DFT (PBEsol) gives C1 Hf2 O5 Zr4 (space group P3m1) (lattice parameters set to Hf$_{2}$Zr$_{4}$CN$_{5}$ values) a computed band gap of 0.00 eV.
BLYP predicts that ordered Hf$_{0.25}$Zr$_{0.75}$ (space group P6$_{3}$/mmc) (biaxially strained by +0.8% in the (0001) plane) has a computed band gap of 0.00 eV.
DFT (PBE) gives ScAl3N4 (space group Pm-3m) a computed band gap of 2.11 eV.
DFT-LDA predicts that CuPt-type In$_{0.5}$Al$_{0.5}$P (+0.75% axial strain in the [11$\bar{2}$0] direction) has a computed band gap of 1.19 eV. When In0.5Al0.5P (zincblende random alloy, F-43m) is measured, the smallest direct gap is 2.6 eV (film, low-temperature optical absorption).
HSEsol predicts that As6 Ga1 In5 (space group Cm) (shear strain of +4.5% between the [001] and [010] directions) (remark: doubtful: the gap is so narrow that the bands may be crossed or inverted) has a computed band gap of 0.10 eV.
DFT-LDA predicts that marcasite-type iron diselenide (+2.4% strain along [010], no Poisson relaxation) (remark: doubtful: the k-points may have missed a band edge, or a crossing of bands) has a computed band gap of 0.33 eV. Experimentally, unstrained FeSe2 (Pnnm) has a band gap of 0.9 eV.
HSE06@PBE predicts that Br3 Cl3 Cs2 Sn2 (space group P4mm) (+1.6% axial strain in the [100] direction) has a computed band gap of 1.10 eV. Experimentally, unstrained CsSnCl1.5Br1.5 (alloy, Pm-3m) has a band gap of 2.26 eV (diffuse reflectance).
revTPSS predicts that NbTaCSi (space group R3m) has a computed band gap of 0.00 eV.
optB88-vdW predicts that HfZr2Ti3N6 (space group Cm) has a computed band gap of 0.00 eV.
hybrid DFT (HSE06) predicts that As2 Ge2 S1 Te4 (space group R3m) has a computed band gap of 0.56 eV.
DFT (PBE) predicts that Hf3 Pt1 Si4 (space group Pm) (lattice parameters set to Ti$_{3}$PtSi$_{4}$ values) has a computed band gap of 0.00 eV.
DFT (PBE) gives Ca1 O9 Sr2 Ti3 (space group Cmmm) (-1% axial strain in the [010] direction) a computed band gap of 1.88 eV.
DFT (PBE) predicts that Ag1 Br4 Li3 (space group R$\bar{3}$m) has a computed band gap of 3.04 eV.
PBE0@PBE predicts that Y2AlBN4 (space group Cm) (at 10 GPa) has a computed band gap of 3.74 eV.
PBE+D3(BJ) predicts that Br2 I2 Mg1 Zn1 (space group Pmm2) has a computed band gap of 2.34 eV.
HSE06@PBE predicts that stishovite (SiO2) (space group P42/mnm) (at 2.5 GPa) has a computed band gap of 7.66 eV. In experiments on SiO2 (P42/mnm) at ambient pressure, the optical gap is 8.75 eV (single crystal, 290 K, optical absorption threshold).